Computed values

| formula | space group | system | observed | functional | remark | result |
|---|---|---|---|---|---|---|
| NiPtSe₄ | P1 | - | - | r2SCAN | - | density of states within about 0.4 eV of the Fermi energy 0.371 states/eV per atom |
| Ba4Mg3ZnGe4 | Imm2 | - | - | r2SCAN+D3(BJ)-ATM | - | density of states within about 0.4 eV of the Fermi energy 0.190 states/eV per atom |
| Sr2GeO4 | Ama2 | La substituting for Sr (15-fold site), 1 in 8 | - | GW (G₀W₀@r2SCAN) | - | calculated largest gap near EF 2.551 eV; calculated energy of the lowest unoccupied state relative to the highest occupied state 1.807 eV |
| M'-GdTaO₄ | - | - | - | rMS-RPBEl | - | largest on-site spin moment 6.812 μB |
| Pt₃AuZn₄ | P4/mmm | - | - | SevenNet-l3i5 (machine-learned potential) | - | VRH shear modulus G 28.54 GPa; E_VRH 80.87 GPa; elastic constant C11 216.1 GPa; elastic constant C12 137.8 GPa; elastic constant C13 141.3 GPa; elastic constant C33 187.2 GPa |
| Ba₂LaRuO₆ | P-1 | - | ordered moment = 1.96 μB (powder, for Ru, neutron diffraction) | r2SCAN+rVV10 | not the ground state; doubtful: differences from other cells or methods may come from unequal k-meshes, smearings or other settings | largest on-site spin moment 1.819 μB |
| A15 Cr₃Ge | - | - | - | PBEsol+DMFT | - | largest long-lived d-shell local moment in the paramagnetic state 0.193 μB; largest instantaneous d-shell moment m_inst 1.960 μB |
| ScVO₄ | P2/c | (010)-oriented surface, 15.6 Å thick film | - | PBEsol | - | ionization potential (IP) 7.60 eV |
| Fe₅PtPd₃Ni | P4mm | (110)-oriented surface, 7.5 Å thick film | - | r2SCAN | - | net spin moment 1.80 μB per atom |
| SnGe9 | Imm2 | neutral O interstitial, 30-atom cell | - | r2SCAN | - | largest atomic shift in the host crystal 0.437 Å |
| TlGaF₆ | R-3 | Si-on-Ga substitution, on 1 of 4 sublattice sites | - | r2SCAN | - | cell length a 5.108 Å; unit-cell edge length c 14.15 Å; doped-site bond distance d_avg, averaged over the 6 nearest neighbours 1.697 Å; relative change in volume per atom 0.038 % |
| Al₂AsSb | Pmc2₁ | - | - | r2SCAN | - | harmonic mean of the directional hole effective masses 0.284 mₑ |
| Hf₂Ta₃ | C2/m | (001)-oriented surface, 8.7 Å thick film | - | PET-OMat-S (machine-learned potential) | - | surface formation energy 1.93 J m-2 |
| Hf₉Ta₂NbO₃ | P-3m1 | - | - | SevenNet-l3i5 (machine-learned potential) | doubtful: the cell and its end members may not have kept one structure | energy relative to the composition-weighted average of Hf₃NbO and Hf₃TaO in their Pm-3m forms -4.777 meV atom⁻¹ |
| Ca2Ir2Ni | Immm | (100) surface, 6.5 Å film | - | LDA | - | surface formation energy 2.00 J m-2 |
| Pd8Te | - | (110) film, about 12 Å thick, with Ni for the outermost Pd | - | HISS | - | net spin moment 0.34 μB per atom |